DFT results

RPBE predicts that TaRu3N4 [#164] has a net magnetization of 0.0 μB/atom.
GGA-PBEsol predicts that In2GaSb3 [#156] has an arithmetic mean of the Voigt and Reuss shear moduli of 21.91 GPa, a polycrystalline Young's modulus (Hill) of 56.52 GPa, an elastic stiffness constant C11 of 77.15 GPa, an elastic stiffness constant C12 of 30.13 GPa, an elastic stiffness constant C13 of 26.23 GPa and an elastic stiffness constant C33 of 83.87 GPa.
GFN1-xTB (tight binding) predicts that ordered Si1.5Ge0.5C [#36] (remark: doubtful: it relaxed to a cell whose proportions differ from the given one's by over 8%; without LO-TO splitting) has a highest Γ-point phonon frequency of 745 1/cm.
GGA-PBE gives Li4InGe [P-6m2] a lattice constant a of 4.617 Å, a lattice parameter c of 5.612 Å, a density of 3.449 g/cm3 and a mean nearest-neighbour (NN) spacing of 2.649 Å.
GGA-PBEsol predicts that CsRbZrI6 [#216] has a polycrystalline Poisson's ratio ν (Hill average) of 0.283, a longitudinal wave velocity of the polycrystalline aggregate of 2.018 km s⁻¹, a transverse acoustic velocity vT in polycrystalline form of 1.110 km s⁻¹ and a Debye temperature (elastic) of 105.9 K.
B3LYP gives In3GaTe2Se2 [#156] (+2% biaxial strain in the (0001) plane) (remark: doubtful: the step to a band edge, which was taken from another method's bands, may not hold here) a computed band-gap energy of 0.4 eV.
HSE predicts that Al3P2As [I-4m2] has a computed band-gap energy of 2.2 eV.
GGA-PBEsol gives CeAgCuGe2 [#119] a net magnetization of 0.2 μB/atom.
PBE+D3 predicts that LiCaGaAs2 [#156] (-3.6% biaxial strain in the (0001) plane, other dimensions held) has a softest optical mode frequency at q = 0 (negative if unstable) of 87.67 1/cm.
GGA-PBEsol gives CdZn3Se3Te [#8] (-1.2% uniaxial strain along [010]) a volume per atom of 25 Å3/atom.
GGA-PBEsol predicts that NaInI2O6 [Pc] (-1.5% biaxial strain in the (001) plane) has a longest In–neighbour distance in the first coordination sphere of 2.170 Å and a strain component in the direction normal to (001) of 1.111 %.
GGA-PBE predicts that Hf2Zr2NbN5 [I4/mmm] (at 10 GPa) has a computed band-gap energy of 0.0 eV.
DFT-LDA predicts that ordered WGe0.5Si1.5 [#8] (+2% uniaxial strain along [001]) has an electronic density of states near the Fermi level (within about 0.2 eV) of 0.127 states/eV per atom.
r²SCAN gives Ga4NPAs2 [#160] an electronic density of states near the Fermi level (within about 0.2 eV) of 0.059 states/eV per atom.
WC predicts that Hf3AlC [Pm-3m] has an electronic density of states near the Fermi level (within about 0.2 eV) of 0.486 states/eV per atom.
PET-OMat-S (machine-learned potential) predicts that AlCoPtNi [Pmmm] (+1% uniaxial strain along [001]) has a volume per atom of 13 Å3/atom.
PBE+U gives Na2Co2O3 [P21/c] a lattice constant a of 5.874 Å, a cell length b of 5.882 Å, a lattice parameter c of 6.077 Å and an angle between the a and c axes of the conventional cell of 119.0 °.
GGA-PBE predicts that PbSnBi2 [P3m1] (+1.5% biaxial strain in the (0001) plane) (remark: doubtful) has a mean magnitude of the group velocity on the Fermi surface of 5.440 10⁵ m/s.
HSE06@PBE gives Zr2N2ClBr [Pmm2] (-0.8% biaxial strain in the (001) plane) a computed band-gap energy of 3.2 eV.
GGA-PBEsol gives bcc gold a volume per atom of 17 Å3/atom. When Au (Fm-3m) is measured, the volume is 16.88 Å³/atom (293 K, diffraction).
SevenNet-l3i5 (machine-learned potential) gives HfTiNbN3 [#107] (+1% uniaxial strain along [110]) an energy relative to the unstrained structure of 1.311 meV atom⁻¹ and an axial stress under uniaxial loading (tensile positive) of 3.787 GPa.
GGA-PBE gives a 2D sheet of HgI2 (mercury diiodide) (on the lattice of CdI2) an E_vac − E_VBM of 6.1 eV.
EAM (force field) gives AgCu2Al [#166] a softest optical mode frequency at q = 0 (negative if unstable) of 49.83 1/cm.
MACE-MPA-0 (machine-learned potential) gives InCu7O4 [#12] a bulk modulus K of 66 GPa.